We ran HSE06 on Cr_{Ag} in AgNCO [R-3] (1 in 6) and found that its theoretical widest gap near the Fermi level is 2.144 eV, its theoretical gap between filled and empty levels is 2.144 eV, its net spin moment of the cell is 5 μB and its largest spin moment on one atom is 3.739 μB.
When Ge_{Si} (site 1 of 3) in TiSi6C7 [Imm2] (8.33% Ge) is calculated with HSE06, the theoretical widest gap near the Fermi level is 1.956 eV and the theoretical gap between filled and empty levels is 1.956 eV.
When a neutral O vacancy (site 5 of 5) in NiSe2V2O10 [P-1] (30-atom cell) is calculated with DSH (remark: doubtful), the theoretical widest gap near the Fermi level is 3.510 eV.
When rutile-like CoC4N6 is calculated with HISS, the theoretical widest gap near the Fermi level is 5.101 eV, the theoretical gap between filled and empty levels is 5.101 eV and the largest spin moment on one atom is 0.901 μB. When CoC4N6 (Pnnm) is measured, the ordered moment is 2.67 μB (for Co, neutron powder diffraction).
When In2GaAl3As6 [P31m] is calculated with r2SCAN, the theoretical widest gap near the Fermi level is 1.249 eV and the theoretical gap between filled and empty levels is 1.249 eV.
When MgMnBi2S4Br2 [C2/m] is calculated with r2SCAN (remark: not the ground state), the theoretical widest gap near the Fermi level is 1.645 eV and the theoretical gap between filled and empty levels is 1.645 eV.
When Al substituting for Cd in Cd2GeAs4 [Pnma] (1 in 8) is calculated with HSE06, the theoretical widest gap near the Fermi level is 0.699 eV and the theoretical gap between filled and empty levels is 0.000 eV.
When Cu_{Hg} (site 1 of 2) in ordered Hg0.75Zn0.25Te [I-42m] (1 in 12) is calculated with HSE06, the theoretical widest gap near the Fermi level is 0.516 eV and the theoretical gap between filled and empty levels is 0.000 eV.
When Se_{i}[0] in Y3CuSiSe7 [P63] (24-atom cell) is calculated with EV93, the theoretical widest gap near the Fermi level is 1.533 eV and the theoretical gap between filled and empty levels is 1.533 eV.
When S_{O} (site 1 of 2) in Na5PuO6 [C2/m] (1 in 18) is calculated with HSE06, the theoretical widest gap near the Fermi level is 2.551 eV, the theoretical gap between filled and empty levels is 2.551 eV, the net spin moment of the cell is 3 μB and the largest spin moment on one atom is 1.424 μB.
We ran HSE06 on Li_{i}[0] in AcScTeO6 [P312] (27-atom cell) and found that its theoretical widest gap near the Fermi level is 4.168 eV and its theoretical gap between filled and empty levels is 0.000 eV.
When CaZn2O3 [P3m1] is calculated with HSE06, the theoretical widest gap near the Fermi level is 2.794 eV and the theoretical gap between filled and empty levels is 2.794 eV.
When a neutral Li interstitial in CrPSe4 [P-1] (36-atom cell) is calculated with HISS (remark: doubtful), the theoretical widest gap near the Fermi level is 0.906 eV.
We ran DD-r2SCANH on Se_{Zn} (site 2 of 5) in ZnS [Cm] (1 in 15) and found that its theoretical widest gap near the Fermi level is 2.766 eV and its theoretical gap between filled and empty levels is 2.766 eV. Measurements on undoped ZnS (cubic, F-43m) find a band gap of 3.68 eV (298 K).
We ran PBEsol on In_{Hg} in a sheet of HgPF6Br (25% In) and found that its theoretical widest gap near the Fermi level is 2.432 eV and its theoretical gap between filled and empty levels is 0.000 eV.
When Hg_{Au} in K2AuP [Cmcm] (1 in 8) is calculated with SCAN, the theoretical widest gap near the Fermi level is 0.943 eV and the theoretical gap between filled and empty levels is 0.000 eV.